Simulation summary

Calculations on PbPt6Sb [P4/mmm] with GGA-PBE yield an average volume per atom of 17.3 Å^3/atom. With PET-OMat-S (machine-learned potential), we obtain for ordered W0.5Mo0.5O3 [P4/mmm] (at p = 4 GPa) an average volume per atom of 13.9 Å^3/atom. With MACE-MPA-0 (machine-learned potential), we obtain for Na3PS2Se2 [Cc] (Cc order) an average volume per atom of 23.8 Å^3/atom. With r²SCAN, we obtain for In2Zr3Ba3C2 [P-4m2] an average volume per atom of 26.0 Å^3/atom. With PET-OMat-S (machine-learned potential), we obtain for In3Ga2P3As2 [Imm2] an average volume per atom of 25.3 Å^3/atom. Measurements on unstrained SiC (8-layer polytype, P63mc) find a volume of 10.34 Å³/atom (diffraction). With GGA-PBE, we obtain for 8H-SiC (uniaxial strain ε = +0.75% along [11-20]) an average volume per atom of 10.6 Å^3/atom. Calculations on Sn5Ge [Cm] (+3.6% biaxial strain in the (010) plane) with GFN1-xTB (tight binding) yield an average volume per atom of 32.8 Å^3/atom. Calculations on Zr3HfBa4O12 [Im-3m] (-1% (001) biaxial strain) with PET-OMAD-S (machine-learned potential) yield an average volume per atom of 14.3 Å^3/atom. In experiments on SrMgF4 (P21), the volume is 13.31 Å³/atom (298 K, diffraction). Calculations on SrMgF4 [R-3m] with GGA-PBEsol yield an average volume per atom of 12.9 Å^3/atom. With GGA-PBE, we obtain for TiZrHfGeO8 [I-4] (+3% (001) biaxial strain) an average volume per atom of 11.2 Å^3/atom. Calculations on γ-TiH [P42/mmc] (+2.4% (001) biaxial strain) with r²SCAN yield an average volume per atom of 10.2 Å^3/atom. With GGA-PBEsol, we obtain for cubic Ba2BiTaO6 [Fm-3m] (+1% uniaxial strain along [111]) an average volume per atom of 15.8 Å^3/atom. Calculations on Si5C3Ge2 [P3m1] with optB88-vdW yield an average volume per atom of 14.1 Å^3/atom. With r²SCAN, we obtain for ordered Ti0.75Zr0.25O2 [P-4m2] an average volume per atom of 10.2 Å^3/atom. Calculations on HgZnMgTe3 [Imm2] with GGA-PBEsol yield an average volume per atom of 31.8 Å^3/atom. Calculations on Fe2HfTiO6 [R3] (at 1.5 GPa) with MACE-MPA-0 (machine-learned potential) (remark: doubtful: it relaxed to a cell whose proportions differ from the given one's by over 8%) yield an average volume per atom of 11.5 Å^3/atom. With PBE+D3(BJ), we obtain for NbPBr [P-6m2] an average volume per atom of 19.3 Å^3/atom. Calculations on In7P4As3 [Cm] with PET-OMAD-S (machine-learned potential) yield an average volume per atom of 26.6 Å^3/atom. With GGA-PBE, we obtain for Y2SrSi2 [P4mm] (uniaxial strain ε = -1% along [001]) an average volume per atom of 36.7 Å^3/atom. With GFN1-xTB (tight binding), we obtain for ordered Sn0.25Si0.25Ge0.5 [R-3m] (+1.5% (0001) biaxial strain) an average volume per atom of 26.1 Å^3/atom. Calculations on L12 AuPd3 with PET-OMAD-S (machine-learned potential) yield an average volume per atom of 15.1 Å^3/atom. As measured, Tl2Ba2CuO6 (Cmce) has a volume of 15.87 Å³/atom (diffraction). With GGA-PBE, we obtain for Tl2Ba2CuO6 [Cmce] an average volume per atom of 16.7 Å^3/atom. Measurements on unstrained CuZn2GaS4 (I-42m) find a volume of 19.03 Å³/atom (299 K, diffraction). Calculations on CuZn2GaS4 [I-42m] (+1.5% uniaxial strain along [001]) with LDA yield an average volume per atom of 18.3 Å^3/atom. Calculations on ThCr2Si2-type Pd2LaAs2 (+3% (001) biaxial strain) with r²SCAN yield an average volume per atom of 20.1 Å^3/atom.